Computed values

Experimentally, Pb2FeTaO6 (alloy, R3m) has an ordered moment of 3.08 μB (for Fe, 10 K, neutron powder diffraction). Calculations on lead ferrotantalate (space group Amm2) with r²SCAN+U yield a largest local moment of 3.88 Bohr magnetons, a saturation magnetisation μ_0M_s of 0.00 T and an energetic preference for ferromagnetism over the lowest-lying alternative ordering of -251 meV per magnetic atom.
With r²SCAN+U, we obtain for Fe2 H1 O4 (space group P1) a largest local moment of 3.88 Bohr magnetons, a saturation magnetisation μ_0M_s of 0.04 T, a modulus of the electron spin polarization P(EF) of 32 % and an energetic preference for ferromagnetism over the lowest-lying alternative ordering of -92 meV per magnetic atom.
As measured, Ir2 Si2 U1 (P4/nmm) has an ordered moment of 0.1 μB (for U, neutron diffraction). With r2SCAN, we obtain for Ir2 Si2 U1 (space group P4/nmm) a largest local moment of 2.17 Bohr magnetons, a saturation magnetisation μ_0M_s of 0.00 T, a modulus of the electron spin polarization P(EF) of 0.0 % and an energetic preference for ferromagnetism over the lowest-lying alternative ordering of -39 meV per magnetic atom.
Calculations on Ca1 O3 Re1 (space group Pnma) with PBEsol yield a largest local moment of 0.87 Bohr magnetons, a saturation magnetisation μ_0M_s of 0.00 T and an energetic preference for ferromagnetism over the lowest-lying alternative ordering of -109 meV per magnetic atom.
Calculations on Li4 Mn2 Sb3 (space group Cc) with r2SCAN yield a largest local moment of 4.30 Bohr magnetons, a saturation magnetisation μ_0M_s of 0.52 T, a modulus of the electron spin polarization P(EF) of 100 % and an energetic preference for ferromagnetism over the lowest-lying alternative ordering of 42 meV per magnetic atom.
Calculations on Fe2 H6 Y1 (space group F4̄3m) with r2SCAN yield a largest local moment of 2.77 Bohr magnetons, a saturation magnetisation μ_0M_s of 0.00 T and an energetic preference for ferromagnetism over the lowest-lying alternative ordering of -7 meV per magnetic atom.
As measured, Fe1 O3 V1 (phase not stated) has a saturation moment per atom of 0.03 μB (4.2 K, at 11 kG, weak net moment, vibrating coil magnetometer). Calculations on Fe1 O3 V1 (space group P6₃/mmc) with r²SCAN+rVV10 yield a largest local moment of 3.51 Bohr magnetons, a saturation magnetisation μ_0M_s of 0.00 T and an energetic preference for ferromagnetism over the lowest-lying alternative ordering of -173 meV per magnetic atom.
When As1 Te1 U1 (I4/mmm) is measured, the ordered moment is 1.29 μB (for U, neutron diffraction). When As1 Te1 U1 (I4/mmm) is measured, the saturation moment per atom is 0.43 μB (magnetization). With r²SCAN+rVV10, we obtain for As1 Te1 U1 (space group P4/nmm) (remark: the magnetic order is undecided) a largest local moment of 2.39 Bohr magnetons, a saturation magnetisation μ_0M_s of 0.38 T, a modulus of the electron spin polarization P(EF) of 81 % and an energetic preference for ferromagnetism over the lowest-lying alternative ordering of 1 meV per magnetic atom.
Calculations on Cr2CoNiAs4 (space group Pmna) with PBE yield a largest local moment of 2.05 Bohr magnetons, a saturation magnetisation μ_0M_s of 0.00 T, a modulus of the electron spin polarization P(EF) of 0.0 % and an energetic preference for ferromagnetism over the lowest-lying alternative ordering of -71 meV per magnetic atom.
With r2SCAN, we obtain for AuSnF6 (space group P-1) a largest local moment of 0.62 Bohr magnetons, a saturation magnetisation μ_0M_s of 0.00 T and an energetic preference for ferromagnetism over the lowest-lying alternative ordering of -4 meV per magnetic atom.
With r²SCAN+rVV10, we obtain for tetragonal RbCrF₃ perovskite a largest local moment of 3.08 Bohr magnetons, a saturation magnetisation μ_0M_s of 0.00 T and an energetic preference for ferromagnetism over the lowest-lying alternative ordering of -5 meV per magnetic atom.
Calculations on Ni1 Re1 Ti2 (space group Fm3̄m) with r2SCAN yield a largest local moment of 0.48 Bohr magnetons, a saturation magnetisation μ_0M_s of 0.00 T, a modulus of the electron spin polarization P(EF) of 0.0 % and an energetic preference for ferromagnetism over the lowest-lying alternative ordering of -10 meV per magnetic atom.